Calculated properties

Ca3MgO4 (space group Cmmm), -1.6% uniaxial strain along [001] | DFT (r2SCAN) | ε_s: 17.2; vs experiment: Ca3MgO4 (alloy, Fm-3m): static permittivity 10 (film, 15 nm, capacitance-voltage)